C4H3BrN2O (P21/c): theory against experiment

### Volume
| source | value | notes |
|---|---|---|
| r²SCAN+rVV10 | 11.21 Å³/atom | calculated |
| measured | 11.87 Å³/atom | 173 K, diffraction |